## Pd3Pb4 (space group C2/m)
r2SCAN results
average Pb-site bond length (first coordination sphere): 2.918 Å

## GaB4As3P2 (space group R3m, No. 160)
mTASK results
theoretical bandgap: 0.00 eV

## AsSb5 (space group Cm, No. 8), -2.4% biaxial strain parallel to (001)
LDA results
electronic density of states near the Fermi level (within about 0.2 eV): 0.134 states/eV per atom

## chalcopyrite AgAlSe2 (space group I-42d)
MS2 results
theoretical minimum direct band gap: 1.664 eV
measured: band gap = 2.7 eV (powder, diffuse reflectance)